DFT results

GFN1-xTB (tight binding) predicts that C1 N8 Si5 [I4̄] (remark: without LO-TO splitting) has an ω_max(Γ) of 829 cm^-1.

PBE+SOC predicts that YScInN3 [Imm2] has a computed E_gap of 1.21 eV.

RPBE predicts that In1 O3 Sc1 [R3c] has an average electron effective mass of 0.40 m₀.

As measured, LaSe (Fm-3m) has a volume of 27.65 Å³/atom (diffraction). GGA-PBEsol predicts that B1 lanthanum monoselenide has a volume of 27.3 Å³ per atom.

MACE-MPA-0 (machine-learned potential) gives Ta3WVC5 [Imm2] (-1% biaxial strain in the (001) plane) an E(ε) − E(0) of 4.301 meV/atom and a mean in-plane stress σ_∥ (positive = tensile) of -6.541 GPa.

r²SCAN gives Ba1 Cd1 F1 P1 [P4/nmm] a computed direct band gap of 1.454 eV.

Experimentally, ZnTiO3 (R-3) has a formation enthalpy of -309.1 kcal/mol (298 K). MACE-MPA-0 (machine-learned potential) gives LN-type zinc metatitanate an E_f of -2.51 eV per atom.

r²SCAN gives Mo4S4Se3Te [Pm] (remark: doubtful: it includes the strain energy of another functional's geometry) an E_f of -0.82 eV per atom.

LDA gives Al1 B1 Sb2 [C2/m] (remark: doubtful: it includes the strain energy of another functional's geometry) an E_f of 0.28 eV per atom.

GGA-PBE predicts that aluminum tantalate [Cmc2₁] (at the lattice parameters of ScTaO₄) has a mean nearest-neighbour distance of 1.859 Å.

GGA-PBEsol predicts that MnNiAsBr [P3m1] has an E_f of -0.14 eV per atom.

GGA-PBE gives C4 Hf1 Mo1 Si2 [P3m1] (under biaxial strain of -2% in the (0001) plane) a volume of 12.1 Å³ per atom.

r²SCAN gives Be5 Zn1 [P6/mmm] (at the lattice parameters of Be₅Sc) a density of states within about 0.2 eV of the Fermi energy of 0.201 states/eV per atom.

AM05 predicts that Al1 In5 P6 [Cm] has a hole effective mass (harmonic mean over directions) of 0.157 m₀.

GGA-PBE gives S4 Zr3 [Cmmm] (under biaxial strain of -3% in the (100) plane) a density of states within about 0.2 eV of the Fermi energy of 0.458 states/eV per atom and a mean in-plane stress σ_∥ (positive = tensile) of -5.518 GPa.

GGA-PBEsol predicts that Ag1 K1 S4 Sc2 [P2/m] (at the lattice parameters of KSc₂AgSe₄) has a mean nearest-neighbour distance of 2.724 Å and an average distance from the S site to its first coordination shell of 2.779 Å.